First-principles data

- Cd1 In1 Sr1 [C2/m, no. 12]: PET-OMat-S (machine-learned potential) (remark: without LO-TO splitting) highest phonon wavenumber at q = 0 (without LO–TO splitting) 129 cm⁻¹
- Na1 P1 Sr1 [F-43m, no. 216]: GGA-PBEsol arithmetic mean of the Voigt and Reuss shear moduli 19.35 GPa, Young's modulus (Voigt–Reuss–Hill average) 49.00 GPa, elastic constant C11 68.91 GPa, elastic constant C12 17.92 GPa, elastic constant C44 16.07 GPa
- F1 O4 Sb2 Tl1 [C2/m, no. 12]: LDA (remark: doubtful: it includes the strain energy of another functional's geometry) heat of formation -1.53 eV/atom
- Bi2 O2 S1 [Pnnm, no. 58], uniaxial strain ∥ [001]: +0.5%: r²SCAN volume 18.1 Å³ per atom
- CaAgMgSi2 [I-4m2]: r²SCAN lowest optical phonon frequency at Γ (imaginary shown as negative) 113.7 cm⁻¹
- F5 Se2 Si1 [C2/m, no. 12], applied [100]–[010] shear of +0.75%: rVV10 (remark: without LO-TO splitting) highest phonon wavenumber at q = 0 (without LO–TO splitting) 780 cm⁻¹
- Ag9 Li1 [P4/mmm, no. 123], using the Ag9Cu cell parameters: GFN1-xTB (tight binding) lowest optical phonon frequency at Γ (imaginary shown as negative) 22.96 cm⁻¹
- Ag8 W1 [I4/mmm, no. 139]: LDA density of states within about 0.2 eV of the Fermi energy 0.511 states/eV per atom
- Ca6 Hf1 S6 Se2 [Fm-3m, no. 225]: r²SCAN total (electronic + ionic) dielectric constant 11.6
- Ag1 Al2 Mg1 Pt2 Zr3 [Amm2, no. 38]: r²SCAN heat of formation -0.74 eV/atom
- As1 Ba3 I1 Se2 Sr1 [Pm, no. 6]: WC (remark: doubtful: it includes the strain energy of another functional's geometry) heat of formation -1.74 eV/atom
- Bi2 Cl2 S1 Te1 [P3m1, no. 156], under uniaxial strain of +2% in the [0001] direction, other dimensions fixed: MGGAC calculated smallest direct gap 1.755 eV
- InS [Pnnm], -3% biaxial strain in the (010) plane: DD-r²SCANH (remark: doubtful: the result may owe much to the strain of another method's geometry) calculated band gap 2.01 eV; vs experiment: unstrained InS (β, orthorhombic, Pnnm): band gap = 2.07 eV (indirect)
- Ag1 Cd1 [I4_1/amd, no. 141]: PBEsol+D3(BJ) volume 17.3 Å³ per atom; vs experiment: Ag1 Cd1 (Pm-3m): volume = 18.46 Å³/atom (diffraction)
- Nb1 Pd1 [Pmma, no. 51]: rMS-RPBEl heat of formation -0.32 eV/atom
- Al2 I1 Li1 S3 [Cm, no. 8]: r²SCAN theoretical density 2.829 g cm⁻³, mean NN distance 2.323 Å, length of lattice vector a 12.68 Å, b 3.737 Å, unit cell dimension c 7.111 Å, angle β between the conventional lattice vectors a and c 98.18 deg
- Al2 C2 Mo1 Nb3 [P3m1, no. 156]: r²SCAN density of states within about 0.2 eV of the Fermi energy 0.365 states/eV per atom
- trirutile MgBi2O6, +0.5% isotropic strain within the (001) plane: LDA energy relative to the unstrained structure 0.430 meV atom⁻¹, average in-plane stress (tensile positive) 1.059 GPa
- Ag1 Cd1 Mg2 Sn4 Sr2 [C222, no. 21]: GGA-PBEsol theoretical density 5.747 g cm⁻³, mean NN distance 2.977 Å, length of lattice vector a 6.582 Å, b 12.25 Å, unit cell dimension c 6.586 Å, Ag–neighbour distance averaged over the 4 closest atoms 2.814 Å
- Co1 Fe1 Pt2 [I-4m2, no. 119]: PET-OMat-S (machine-learned potential) (remark: not the ground state) lowest optical phonon frequency at Γ (imaginary shown as negative) 124.1 cm⁻¹
- Ba1 O3 Pt1 Sr1 [C2/m, no. 12]: HSE calculated band gap 2.12 eV
- S3 Se3 Sn4 Te2 [P3m1, no. 156]: rVV10 (remark: doubtful: the cell and its end members may not have kept one structure) excess enthalpy over a mechanical mixture of P3m1 Sn4S5Se3 and P3m1 Sn4Te5Se3 24.58 meV atom⁻¹
- Ag2 Al1 As1 S4 [P1, no. 1], +0.8% isotropic strain within the (001) plane: GGA-PBEsol lowest optical phonon frequency at Γ (imaginary shown as negative) 37.92 cm⁻¹
- Ba2 F1 In1 O3 [P4/nmm, no. 129], -2% isotropic strain within the (001) plane: r²SCAN εzz (z normal to the (001) plane) 1.977 %
- Al1 B2 Ga2 P5 [R3m, no. 160]: HSE calculated smallest direct gap 1.585 eV, mh* (harmonic average over directions) 0.321 m₀
- Ir5 Ni1 [P-6m2, no. 187], using the NiCu5 cell parameters: GGA-PBEsol 300 K lattice-scattering resistivity in the basal plane 5.023 uOhm cm, ρc (phonon-limited, 300 K) 6.859 uOhm cm, EPC constant λ 0.335, electronic MFP λe (T = 300 K) 9.259 nm
- Pt1 Y3 Zn2 [P-3m1, no. 164]: WC density of states within about 0.2 eV of the Fermi energy 0.595 states/eV per atom
- Al1 Au2 Ca1 Mg1 [I-4m2, no. 119]: r²SCAN heat of formation -0.66 eV/atom
- Cd3 Hg1 Se4 [R3m, no. 160]: r²SCAN volume 29.0 Å³ per atom
- TiW2O8 [P-3m1]: vdW-DF-C09 (remark: doubtful: it includes the strain energy of another functional's geometry) heat of formation -2.50 eV/atom
- Ir1 Ru2 W1 [Cmcm, no. 63]: r²SCAN volume 14.1 Å³ per atom
- Ba1 La1 Si2 Zn2 [P-3m1, no. 164]: HSE (remark: without LO-TO splitting) highest phonon wavenumber at q = 0 (without LO–TO splitting) 301 cm⁻¹